First-principles data

Crystal & Space group & Case & Functional & Remark & Result & experimental value \\
\hline
In2GaP3 & Imm2 & +4.5% shear strain between [010] and [001] & GGA-PBEsol & - & lowest optical phonon at the zone centre (negative if imaginary) 66.04 cm⁻¹ & - \\
alpha-alumina & R-3c, no. 167 & - & GGA-PBE & doubtful: it includes the strain energy of another functional's geometry & energy relative to the Cmc21 structure -62.42 meV/atom & - \\
CsLuC2O6 & C2/c, no. 15 & - & PBE+D3(BJ) & - & volume 15.4 Å³/atom & - \\
AgMnF3 (silver manganese fluoride) & R-3, no. 148 & - & PBE+U & - & lattice constant a 5.733 Å; lattice constant c 16.36 Å & - \\
SbNbTe4 & P-6m2, no. 187 & - & LDA & doubtful: it includes the strain energy of another functional's geometry & energy of formation -0.17 eV/atom & - \\
MgSnO2 (magnesium tin oxide) & P42mc, no. 105 & - & GGA-PBE & - & energy of formation -1.77 eV/atom & - \\
LaYAl2O6 (lanthanum yttrium aluminum oxide) & Imm2, no. 44 & - & MACE-MPA-0+D3(BJ) (machine-learned potential) & - & shear modulus (Hill average) 113.2 GPa; Young's modulus (Hill average) 284.2 GPa; Poisson's ratio (Hill average) 0.255; longitudinal speed of sound in a polycrystal 7.635 km/s; transverse speed of sound in a polycrystal 4.378 km/s; elastic Debye temperature 658.7 K & - \\
Fe3HgC (iron mercury carbide) & Pm-3m, no. 221 & - & LAK & - & calculated band gap 0.00 eV & - \\
α-Ga2O3 & R-3c & - & WC & - & volume 9.9 Å³/atom & Ga2O3 (C2/m): volume = 10.44 Å³/atom (273 K, diffraction) \\
Cs2HgTe (cesium mercury telluride) & Fm-3m, no. 225 & - & GGA-PBEsol & - & lattice constant a 8.802 Å; density 5.786 g/cm³; mean distance to the nearest neighbour 3.811 Å & - \\
Na2HCl & R-3m & - & GGA-PBE & - & elastic constant C13 11.51 GPa; elastic constant C33 42.32 GPa; elastic constant C44 13.91 GPa; Poisson's ratio (Hill average) 0.261; longitudinal speed of sound in a polycrystal 4.620 km/s; transverse speed of sound in a polycrystal 2.626 km/s & - \\
YScB2O6 & R-3, no. 148 & under biaxial strain of +3% in the (0001) plane, other dimensions fixed & r²SCAN & - & calculated band gap 4.84 eV & - \\
WMo3S8 (tungsten molybdenum sulfide) & Imm2, no. 44 & (010)-plane biaxial strain: +1.5% & PET-OMat-S+D3(BJ) (machine-learned potential) & - & energy relative to the unstrained cell 6.592 meV/atom; mean in-plane stress, positive in tension 3.872 GPa & - \\
cubic cesium lead bromide & - & - & GGA-PBEsol & - & mean electron mass 0.19 m_e & - \\
montroydite (mercuric oxide) & Pnma, no. 62 & - & PBE+D3(BJ) & - & static permittivity 11.7 & static permittivity = 12.6 (298 K, red form, at 100 kHz) \\
MnFePtNi intermetallic & Pmmm, no. 47 & - & GGA-PBE & - & volume 13.1 Å³/atom & - \\
TaW5N6 (tantalum tungsten nitride) & Pm, no. 6 & - & optB88-vdW & - & density of states within about 0.4 eV of the Fermi level 0.459 states/eV per atom & - \\
ZnPdO2 (zinc palladium oxide) & Pmna, no. 53 & - & GGA-PBE & - & volume 12.6 Å³/atom & - \\
Nd2ZnVO6 (neodymium zinc vanadium oxide) & P4/mmm, no. 123 & - & GGA-PBEsol & - & energy of formation -2.66 eV/atom & - \\
cubic potassium bismuthide & Fm-3m, no. 225 & - & GGA-PBEsol & - & energy of formation -0.37 eV/atom & K3Bi (Na3Bi type, P63/mmc): formation enthalpy = -54.1 kcal/mol (298 K) \\
NiMgTi2O6 (nickel magnesium titanium oxide) & R3, no. 146 & - & rigid-ion Morse (force field) & - & lowest optical phonon at the zone centre (negative if imaginary) 180.4 cm⁻¹ & - \\
Ga4N3As & P3m1, no. 156 & uniaxial strain ∥ [1-100]: -1.5% & LDA & - & mean transverse strain 0.345 % & - \\
Mg3Pb5O8 (magnesium lead oxide) & Imm2, no. 44 & - & GGA-PBEsol & - & hole mass (harmonic mean over directions) 2.245 m_e & - \\
Pb2SnTiO6 (lead tin titanium oxide) & P4mm, no. 99 & space group Cm before optimization & HSE06 & - & calculated smallest direct gap 3.494 eV & - \\